Calculated properties

With HSE06, we obtain for wurtzite beryllium oxide [P63mc] (under uniaxial strain of +3.6% in the [1-100] direction) a calculated lowest direct bandgap of 9.209 eV. Experiment gives unstrained BeO (wurtzite, P63mc) a band gap of 10.6 eV.

Calculations on tetragonal NaPbSb [P4/nmm] with r2SCAN+rVV10 (remark: doubtful: it includes the strain energy of another functional's geometry) yield a ΔE_f of -0.20 eV per atom.